Calculated properties

According to DFT (PBEsol), PbSnSSe (space group R3m) has a mean atomic volume of 26.0 A^3/atom.

At the PET-OMAD-S (machine-learned potential) level, ordered TiGe0.25Si1.75 (space group C2) (-1.5% uniaxial strain along [001]) shows a mean atomic volume of 13.9 A^3/atom.

According to rigid-ion Morse (force field), ringwoodite (dimagnesium silicate) has a mean atomic volume of 9.7 A^3/atom. Experimentally, Mg2SiO4 (Fd-3m) has a volume of 9.36 Å³/atom (diffraction).

According to DFT (PBEsol), Li2Co3SbO8 (space group R-3m) has a mean atomic volume of 9.7 A^3/atom.

According to WC, InLuO3 (space group C2/m) has a mean atomic volume of 13.7 A^3/atom.

According to rev-vdW-DF2, Ge3C5 (space group Cm) (at 1.5 GPa) has a mean atomic volume of 12.4 A^3/atom.

At the DFT (PBE) level, cubic TaSrO3 shows a mean atomic volume of 13.3 A^3/atom.

According to DFT (PBEsol), SnPdCuAg (space group F-43m) has a mean atomic volume of 15.9 A^3/atom.

According to r2SCAN meta-GGA, tantalum mononitride (TaN) (space group P6_3mc) has a mean atomic volume of 12.9 A^3/atom. When TaN (P6/mmm) is measured, the volume is 11.28 Å³/atom (diffraction).

According to DFT (PBE), GaAlBN3 (space group P3m1) (at 8 GPa) has a mean atomic volume of 9.1 A^3/atom.

At the DFT (PBEsol) level, Lu2ZnO4 (space group I4/mmm) shows a mean atomic volume of 11.9 A^3/atom.

At the DFT (PBE) level, Pt9Fe (space group P-6m2) shows a mean atomic volume of 15.4 A^3/atom.